Computed values

Formula; Space group; System; experiment; Method; Remark; Result
TiNb3S8; R3m; -; -; r2SCAN+D3(BJ); -; "D(E) averaged from about 0.4 eV below to about 0.4 eV above E_F 0.358 states/eV per atom; spin polarisation near the Fermi level 35.67 %; maximum site-projected spin moment 0.512 μB"
Zr2PbAsTe2; P-4m2, tetragonal; -; -; DFT-LDA; -; minimum optical phonon frequency ω_min at the Γ point (imaginary modes negative) 68.71 1/cm
Li4Ge4AsP3; R3m, rhombohedral; -; -; HSE06 hybrid DFT; -; "harmonic mean of the directional hole effective masses 0.420 m_e; Voigt–Reuss–Hill shear modulus 25.63 GPa; VRH Young's modulus 63.45 GPa; C11 126.6 GPa; C12 23.29 GPa; C13 17.92 GPa"
Zn3Al; Pm-3m; -; -; DFT-LDA; -; bulk modulus B_0 95 GPa
Sc2PtPd; P4/mmm, tetragonal; -; -; DFT-LDA; -; volume per atom 17 Å³/atom
open-framework Si (Si24); Cmcm, orthorhombic; +1% equibiaxial strain in (010), other strain components zero; -; SevenNet-0 (machine-learned potential); -; minimum optical phonon frequency ω_min at the Γ point (imaginary modes negative) 55.09 1/cm
NbN; Fm-3m; -; band gap 0 eV (a metal, no gap); TM; -; theoretical band-gap energy 0.0 eV
2H-MoTe2; P63/mmc; +3.6% shear strain between [11-20] and [0001]; -; vdW-DF-cx; -; "energy relative to the unstrained structure 2.345 meV atom⁻¹; shearing stress (τ) 0.790 GPa"
MgCdHg2S4; Cm, monoclinic; -; -; DFT (PBEsol); without LO-TO splitting; highest optical phonon frequency at Γ 333 1/cm
CaCrMnP2; I-4m2, tetragonal; -; -; PET-OMat-S (machine-learned potential); without LO-TO splitting; highest optical phonon frequency at Γ 392 1/cm
TaS; R-3m, rhombohedral; -; -; PET-MAD-S 1.6 (machine-learned potential); -; minimum optical phonon frequency ω_min at the Γ point (imaginary modes negative) -55.27 1/cm
TaIrAuNi; I-4m2, tetragonal; -; -; r2SCAN+rVV10; -; "D(E) averaged from about 0.2 eV below to about 0.2 eV above E_F 0.424 states/eV per atom; average v_F 4.746 10⁵ m/s"